DFT results

Task: estimate the r2SCAN result for weberite O7Sb2Sr2 ((001) biaxial strain, ε∥ = -2.4%, ε⊥ = 0).
Answer: computed band gap 2.72 eV
Measurements on unstrained O7Sb2Sr2 (Imma) find a band gap of 3.86 eV (powder, UV-vis diffuse reflectance).